Computed values

formula	space group	system	observed	theory	remark	result
gamma-CuI	F-43m	(110) surface, 19.0 Å film	CuI (F-43m): electron affinity = 3 eV	DFT-PBEsol	-	EA 3.19 eV
Cs6OBrCl3	R-3c	-	-	DFT-r2SCAN	doubtful	orientationally averaged effective hole mass (harmonic average) 5.652 mₑ
LiFeN	P63mc	-	-	DFT-PBEsol	-	enthalpy of formation -0.40 eV per atom
Al2SeS	R3m	sheet, 2 layers	-	HSE06@PBE	doubtful	EA 3.76 eV
phenacite-type Ge3N4(0001) surface	-	7.7 Å film	-	PBE+D3(BJ)	-	ionisation energy 5.96 eV
Ga2Al3P5	Cm	(010) surface, 5.8 Å film	-	DFT (LDA)	-	theoretical minimum direct band gap 0.604 eV
ordered As2S1.5Se1.5	Cm	two-dimensional crystal, 1 layer	-	PBEsol+D3(BJ)	doubtful	EA 4.36 eV
ordered BiSbSe0.5Te2.5	-	neutral V_Te (site 3 of 5) in a sheet, 20-atom cell	-	DFT-HSE06	doubtful: the step to a band edge, which was taken from another method's bands, may not hold here	theoretical highest occupied to lowest unoccupied eigenvalue gap 0.019 eV
MnPdNiAl(1 1 0) surface	P4mm	8.3 Å film	-	DFT-PBEsol	-	workfunction 4.67 eV
SnSiO4	I41md	-	-	mBJ	-	electron effective mass 0.35 mₑ
ferroelectric LiNbO3	R3c	-	shear modulus = 68 GPa, Young's modulus = 170 GPa, C11 = 201.6 GPa (trigonal, single crystal, 293 K, ultrasonic), C12 = 53 GPa (trigonal, single crystal, 298 K), C13 = 75 GPa (single crystal), C33 = 245 GPa (trigonal, single crystal, 298 K)	MACE-MPA-0 (machine-learned potential)	-	VRH shear modulus G 43.05 GPa; E_VRH 112.1 GPa; elastic modulus C11 170.8 GPa; elastic modulus C12 58.45 GPa; elastic modulus C13 50.81 GPa; elastic modulus C33 186.8 GPa
zinc-blende BP	-	-	shear modulus = 136 GPa, Young's modulus = 362 GPa (polycrystal, nanoindentation), C11 = 315 GPa (zincblende), C12 = 100 GPa (293 K), C44 = 160 GPa (293 K)	DFT-PBEsol	-	VRH shear modulus G 163.6 GPa; E_VRH 371.2 GPa; elastic modulus C11 346.2 GPa; elastic modulus C12 80.76 GPa; elastic modulus C44 188.2 GPa
BSbO4	I-4	-	-	DFT-PBEsol	-	theoretical minimum direct band gap 2.925 eV
AgAlSSe	Cc	-	-	DFT-PBE	-	atomic volume 23.4 A^3/atom
ordered In0.6Al0.4P0.6As0.4	R3m	-	-	DFT-PBE	-	atomic volume 25.3 A^3/atom
AuAlGa	F-43m	-	-	MACE-MPA-0 (machine-learned potential)	-	atomic volume 19.0 A^3/atom
HfNb2Zr3C3N3	P31m	-	-	DFT-PBE	-	bulk modulus B_0 251 GPa
ScCuO2	C2/m	-	ScCuO2 (phase not stated): band gap = 3.5 eV	LDA+U	-	theoretical energy gap 3.38 eV
MgZnSe2	R3m	(11-20) surface, 8.3 Å film	-	DFT-r2SCAN	-	EA 3.39 eV
NbVC	P3m1	(11-20) surface, 4.5 Å film	-	DFT-r2SCAN	-	workfunction 3.48 eV
Ge2SbInS5	P3m1	sheet, 1 layer	-	HSE06@PBE	doubtful	ionisation energy 5.82 eV
NiSb2	Pnnm	-	-	revPBE	-	D(E) averaged from about 0.4 eV below to about 0.4 eV above E_F 0.449 states/eV per atom
CdInAlO4	R3m	(11-20) surface, 6.7 Å film	-	DFT-PBE	-	ionisation energy 6.05 eV
NbP(1 1 0) surface	I41md	8.3 Å film	-	DFT-PBEsol	doubtful: it includes the strain energy of another functional's geometry	surface energy γ 2.49 J/m2
CuSe2	Pnnm	(100) surface, 5.1 Å film	-	DFT-PBE	-	average nearest-neighbor distance ⟨d_NN⟩ 2.380 Å; film thickness (nucleus to nucleus) 4.543 Å; closest atom–atom distance 2.367 Å
ordered Hf0.5Ti0.5ZrNbN3	Amm2	-	-	revPBE	-	enthalpy of formation -1.55 eV per atom
Nb	Im-3m	-	-	rev-vdW-DF2	-	D(E) averaged from about 0.4 eV below to about 0.4 eV above E_F 1.416 states/eV per atom
1T-HfS2	P-3m1	sheet, 1 layer	-	PBE+D3(BJ)	-	energy of cleavage 0.39 J/m2
CsCl-type CoTi	-	-	-	DFT-PBE	-	magnetization M 0.40 μ_B/atom
ordered Zr0.5Ti0.5N(1 0 0) surface	C2/m	6.7 Å film	-	DFT-PBE	-	surface energy γ 1.26 J/m2
Pt2Ni3Cu(0 0 1) surface	P2/m	6.2 Å film	-	DFT (LDA)	-	workfunction 5.81 eV
Ti3Ni3Cd2Si	Amm2	-	-	MACE-MPA-0 (machine-learned potential)	-	VRH shear modulus G 36.98 GPa; E_VRH 100.5 GPa; frequency of the highest optical mode at Γ in the computed cell 350.3 cm-1